DFT results

compound & space group & case & theory & remark & result & experiment \\
\hline
Ti$_6$GaSn$_2$ & P31m & neutral Sn self-interstitial, 27-atom supercell, referenced to the pure elements & PET-OMat-S (machine-learned potential) & - & defect formation energy 3.33 eV & - \\
scheelite-type CaMoO$_4$ & - & Ga substituting for Mo, 1 in every 4 substituted & optB88-vdW & - & net spin moment of the cell 3 μB; largest spin moment on one atom 0.641 μB & - \\
Ag$_3$Cu & P4/mmm & - & r2SCAN+SOC & - & volume 15.8 Å³/atom & - \\
Rh2Ga5 & C2/c & - & PBEsol & - & lattice constant a 13.00 Å; lattice constant b 4.738 Å; lattice constant c 7.289 Å; density 8.421 g/cm³; mean distance to the nearest neighbour 2.494 Å; β of the conventional cell 103.0 ° & - \\
Y$_3$PdZn$_3$Ge$_2$ & P31m & neutral Zn antisite on the Ge site, supercell of 54 atoms & LDA & - & density of states within about 0.4 eV of the Fermi level 0.444 states/eV per atom & - \\
Nb$_3$WV$_2$C$_6$ & Pm & neutral vanadium vacancy (site 1 of 2), supercell of 24 atoms & r2SCAN & - & mean outward shift of the defect site's first shell of neighbours 0.033 Å; largest shift of a host atom 0.174 Å & - \\
Sc$_2$InC & R$\bar{3}$m & Zn substituting for In, 1 in every 7 substituted & PBEsol & - & substitution energy 0.79 eV & - \\
Lu$_6$In$_2$S$_{11}$O & P1 & - & PBEsol & - & volume 22.3 Å³/atom & - \\
Co$_2$AlSi$_2$ & P$\bar{3}$m1 & Tl substituting for Al, 1 in every 6 substituted & PBEsol & - & density of states within about 0.4 eV of the Fermi level 0.344 states/eV per atom & - \\
VMnAl$_2$ & F$\bar{4}$3m & (110) slab, 16.6 Å thick film & PBEsol & doubtful & work function 4.64 eV & - \\
Ag$_2$Sn$_3$Se$_8$ & C2/m & - & HSE06 & - & theoretical band gap 0.00 eV & - \\
W$_2$MoS$_6$ & Cm & - & PET-OMat-S+D3(BJ) (machine-learned potential) & - & volume 17.6 Å³/atom & - \\
ZnAl3 & C2/m & Ga substituting for Zn, 1 in 9 & r2SCAN & - & substitution energy 0.06 eV & - \\
LaSe$_2$ & Immm & - & TASK & - & theoretical band gap 1.88 eV & LaSe2 (P21/c): band gap = 1.06 eV (film, optical transmission) \\
NaLiMnI4 & I-4 & - & vdW-DF-C09 & - & net moment 0.71 μB/atom & - \\
ordered Mg$_{0.25}$Zn$_{0.75}$S$_{0.875}$Se$_{0.125}$ & P3m1 & In substituting for Zn (site 3 of 6), 1 in every 18 substituted & optPBE-vdW & doubtful: the moment doesn't fit the electron count, so bands are partly filled on this k-mesh & net spin moment of the cell 0.875 μB; largest spin moment on one atom 0.207 μB & - \\
CaIrFeGe$_2$ & I$\bar{4}$m2 & (100) slab, 4.1 Å thick film & HSE06 & - & net moment 0.57 μB/atom & - \\
CsAgTeS$_3$ & P2$_1$/c & P substituting for S (site 3 of 3), 1 in every 12 substituted & r2SCAN & - & substitution energy 1.82 eV & - \\
TiPt$_6$Sn & P4/mmm & In substituting for Sn, 1 in every 4 substituted & MACE-MPA-0 (machine-learned potential) & - & substitution energy -0.21 eV & - \\
CaCu$_6$O$_8$ & Fm$\bar{3}$m & - & r2SCAN & - & lattice constant a 9.148 Å & - \\
Ga2Al2As3Sb & Cmm2 & Ge substituting for As (site 1 of 2), 1 in 12 & PBEsol & - & theoretical widest gap near the Fermi level 0.306 eV; theoretical gap between filled and empty levels 0.000 eV & - \\
TiVWFe5Co4 & P1 & - & PET-OMat-S (machine-learned potential) & - & bulk modulus 75 GPa & - \\
Cs2NaScH6 & Fm-3m & neutral H vacancy, 40-atom cell & LDA & - & net spin moment of the cell 1 μB; largest spin moment on one atom 0.336 μB & - \\
Mg$_5$Pt$_3$ & I4/mcm & (101) slab, 11.7 Å thick film & r2SCAN & doubtful & density of states within about 0.2 eV of the Fermi level 0.405 states/eV per atom & - \\
Sc$_2$Ir$_6$B & Fm$\bar{3}$m & (111) slab, 4.6 Å thick film & PBEsol & - & density of states within about 0.2 eV of the Fermi level 0.671 states/eV per atom & - \\
Cs$_2$SrPb$_2$Se$_4$ & C2/m & neutral Se antisite on the Pb site, 27-atom supercell, referenced to the pure elements & HSE06 & doubtful: it includes the strain energy of another functional's geometry & defect formation energy 1.44 eV & - \\
ordered InP$_{0.5}$Sb$_{0.5}$ & Cm & (010) slab, 10.9 Å thick film & LDA & - & ionization energy 4.93 eV & - \\
Y$_3$Rh$_2$Au$_3$ & P$\bar{6}$2m & - & r2SCAN & - & energy of formation -0.90 eV/atom & - \\
SnPtO$_4$ & P2/m & - & B3LYP & doubtful & theoretical widest gap near the Fermi level 1.554 eV; theoretical gap between filled and empty levels 1.554 eV & - \\
FePS & P2$_1$/c & Si substituting for P, dopant: Si, 12.5% & LDA & doubtful: the moment doesn't fit the electron count, so bands are partly filled on this k-mesh & net spin moment of the cell 0.848 μB; largest spin moment on one atom 0.360 μB & - \\
TaRuCoGa & F-43m & - & SevenNet-0 (machine-learned potential) & - & bulk modulus 214 GPa & - \\
Ti$_3$GeN$_2$ & P6$_3$/mmc & neutral Ge vacancy, supercell of 48 atoms & r2SCAN & - & mean outward shift of the defect site's first shell of neighbours -0.009 Å; largest shift of a host atom 0.062 Å & - \\